Crystal, Space group, System, Method, Remark, Highest-frequency Γ mode without LO–TO splitting [1/cm], experiment
B3AlAsSb3, "R3m, rhombohedral", -, PET-OMAD-S (machine-learned potential), without LO-TO splitting, 637, -
intermetallic SrMgPt2Al, "I-4m2, tetragonal", -, DFT (r2SCAN), without LO-TO splitting, 310, -
InAl4As4Sb, "R3m, rhombohedral", -, DFT-LDA, without LO-TO splitting, 381, -
B3AlN3As, "Cm, monoclinic", -, MACE-MPA-0 (machine-learned potential), without LO-TO splitting, 770, -
chalcopyrite ZnSnAs2, I-42d, -1.6% uniaxial strain along [001], DFT (r2SCAN), without LO-TO splitting, 237, -
barium copper hafnium sulfide (BaCu2HfS4), "I222, orthorhombic", +1.2% axial strain in the [100] direction, DFT (PBEsol), without LO-TO splitting, 362, -
MgCdPbZnSe4, I-4, +1% uniaxial strain along [110], DFT (r2SCAN), without LO-TO splitting, 268, -
scandium rhodium nickel boride (ScRh2NiB), "P4/mmm, tetragonal", (110) plane strained biaxially by -1.5%, hybrid DFT (HSE06), without LO-TO splitting, 635, -
Be2SSe, "P-4m2, tetragonal", P = 8 GPa, DFT (r2SCAN), without LO-TO splitting, 679, -
barium zirconium selenide (BaZrSe2), "P63/mmc, hexagonal", -, SevenNet-l3i5 (machine-learned potential), without LO-TO splitting, 216, -
1T-TiS2, "P-3m1, trigonal", +2% axial strain in the [11-20] direction, rVV10, without LO-TO splitting, 342, -
Cd3Zn2SeTe4, "R3m, rhombohedral", -, PET-OMat-S (machine-learned potential), without LO-TO splitting, 183, -
silver magnesium rhodium hydride (AgMgRhH6), "F-43m, cubic", -, AM05, without LO-TO splitting, 1957, -
scandium palladium phosphide (ScPdP), "P-62m, hexagonal", -, PET-OMat-S (machine-learned potential), without LO-TO splitting, 321, -
WAl, P4/mmm, on the lattice of TiAl, HSEsol, without LO-TO splitting, 341, -
Ba2CoGa, R3m, on the lattice of Ba2PtGa, DFT (PBEsol), without LO-TO splitting, 160, -
Ti3S2Se3Te, "P3m1, trigonal", -, rVV10, without LO-TO splitting, 332, -
zhangpeishanite (BaFCl), -, under +2.4% shear between [001] and [110], PET-MAD-S 1.6 (machine-learned potential), without LO-TO splitting, 277, -
intermetallic MgPtIn, "F-43m, cubic", -, DFT-LDA, without LO-TO splitting, 239, -
V4SnB2Se, P-6m2, -, DFT (PBEsol), without LO-TO splitting, 673, -
zirconium molybdenum telluride (ZrMo2Te6), "P-31m, trigonal", -, rVV10, without LO-TO splitting, 241, -
BaSi2, P6/mmm, +0.5% uniaxial strain along [11-20], hybrid DFT (HSE06), without LO-TO splitting, 450, "BaSi2 (orthorhombic, Pnma): highest zone-centre phonon 486 cm⁻¹ (film, Raman microscopy)"
magnesium zinc selenide (MgZn5Se6), "P3m1, trigonal", -, PET-OMAD-S (machine-learned potential), without LO-TO splitting, 324, -
intermetallic Sc3NiCu2, "Cmmm, orthorhombic", P = 2 GPa, CHGNet 0.3.0 (machine-learned potential), without LO-TO splitting, 160, -